Computed values

beta-tin Si in I4_1/amd / DFT-PBEsol / mean atomic volume: 15.0 Å³ per atom [measured: Si (Fd-3m): volume = 20.02 Å³/atom (300 K, diffraction)]
Br3RbV in P6_3/mmc / DFT (LDA) / maximum local spin moment: 2.473 Bohr magnetons [measured: ordered moment = 1.53 μB (for V, neutron diffraction)]